With DFT (PBEsol), we obtain for the (21-32) surface of Ta5Si3N in P63/mcm a surface energy σ of 2.6 J m-2. With HSE06 hybrid DFT, we obtain for CsGeIO6 in P312, trigonal a calculated Eg of 4.7 eV. Calculations on Hg2SnSe4 (mercury tin selenide) in I-4, tetragonal with r2SCAN+rVV10 yield an atomic volume of 28 Å³ per atom. In experiments on it, the volume is 27.55 Å³/atom (diffraction). Calculations on SrGe(PO4)2 in C2/c with G0W0@r2SCAN, before the exciton yield a calculated G₀W₀ quasiparticle gap (excitonic effects neglected) of 8.03 eV.